Calculated properties

PW91 gives a two-dimensional structure of Mn₂P₂S₃Te₃ (remark: doubtful) a workfunction of 4.75 eV. Tersoff (force field) gives SiGe in P6₃mc (biaxial ε∥ = -1.5%, (112̄0) plane) (remark: without LO-TO splitting) a highest optical phonon frequency at Γ of 524 cm^-1. Experiment gives Si0.5Ge0.5 (diamond-type random alloy, Fd-3m) a highest zone-centre phonon of 490 cm⁻¹ (film, 300 K, Raman scattering). GLLB-SC gives BaCaTi2O6 in P4/mmm (+1.5% biaxial strain in the (001) plane) an electron band mass of 0.76 mₑ. PBEsol gives Cu₄PtCo₂ in R3m (biaxial ε∥ = -2.4%, (0001) plane) an electronic DOS in a window of about ±0.2 eV centered on the Fermi energy of 0.750 states/eV per atom, a spin polarisation near the Fermi level of -56.02 %, a maximum local spin moment of 1.702 Bohr magnetons, an E_strain of 19.18 meV atom⁻¹ and a mean in-plane normal stress in the tension-positive convention of -11.14 GPa. PBEsol predicts that Re3P2S3 in P-62m has an electronic DOS in a window of about ±0.2 eV centered on the Fermi energy of 0.704 states/eV per atom. optB88-vdW predicts that SnZnAs₂ in P4̄m2 (constrained to the ZnSnP₂ lattice) (remark: without LO-TO splitting) has a highest optical phonon frequency at Γ of 279 cm^-1. GW (G0W0 from PBE) predicts that cubic AlLaO₃ has a calculated Eg of 4.70 eV. Experiment gives AlLaO3 (amorphous) a band gap of 5.6 eV. r2SCAN predicts that Sn₅Se₂Te₃ in R3̄m (under uniaxial strain of -2.4% in the [0001] direction) has an E_strain of 2.358 meV atom⁻¹ and a uniaxial stress (tension positive) of -1.048 GPa. CHGNet 0.3.0 (machine-learned potential) gives ZrO2 in P42/nmc (+2% uniaxial strain along [001]) (remark: without LO-TO splitting) a highest optical phonon frequency at Γ of 572 cm^-1. Measurements on unstrained ZrO2 (tetragonal, P42/nmc) find a highest zone-centre phonon of 648 cm⁻¹ (powder, Raman spectroscopy). LDA gives Cu₂CeGe₂ in I4/mmm a maximum local spin moment of 0.430 Bohr magnetons. Experiment gives Cu2CeGe2 (I4/mmm) an ordered moment of 0.74 μB (ThCr2Si2 type, for Ce, incommensurate modulated order, neutron powder diffraction). PET-OMAD-S (machine-learned potential) gives Al₃Ga₃Zr₂ in I4̄m2 (biaxial ε∥ = -1.6%, (001) plane) an E_strain of 5.661 meV atom⁻¹ and a mean in-plane normal stress in the tension-positive convention of -3.497 GPa. HSE06@PBE predicts that Zn₃MgO₄ in P3m1 (biaxial ε∥ = -1.5%, (0001) plane) has a calculated minimum direct energy gap of 2.819 eV. Experiment gives Mg0.25Zn0.75O (alloy, wurtzite, P63mc) a band gap of 3.8 eV (film, 300 K, optical absorption).